Formula; Space group; Case; Theory; Remark; Result; measured
bismuth niobate; I41/amd; -; LAK; -; calculated smallest direct gap 3.736 eV; BiNbO4 (P-1): band gap 3.36 eV (powder, diffuse reflectance)
Sn2SiGe3Se12; P1; -; LDA; doubtful: it includes the strain energy of another functional's geometry; formation energy -0.2 eV per atom; -
CdMg3CsAs3; Pmm2; -; r²SCAN+D3(BJ); -; calculated smallest direct gap 1.660 eV; -
Hg2CdSTe2; I-4m2; on the lattice of Hg2ZnSTe2; PET-MAD-S 1.6 (machine-learned potential); -; "shear modulus (Hill average) 12.31 GPa; Young's modulus (Hill average) 34.59 GPa; elastic constant C11 85.24 GPa; elastic constant C12 42.83 GPa; elastic constant C13 56.02 GPa; elastic constant C33 69.75 GPa"; -